Benchmark for Ba3Si4P6 (P21/m)

### Volume
| source | value | notes |
|---|---|---|
| experiment | 23.99 Å³/atom | diffraction |
| DFT-r2SCAN | 24.36 Å³/atom | calculated |
| r2SCAN+rVV10 | 24.03 Å³/atom | calculated |
| DFT-HSE06 | 24.19 Å³/atom | calculated |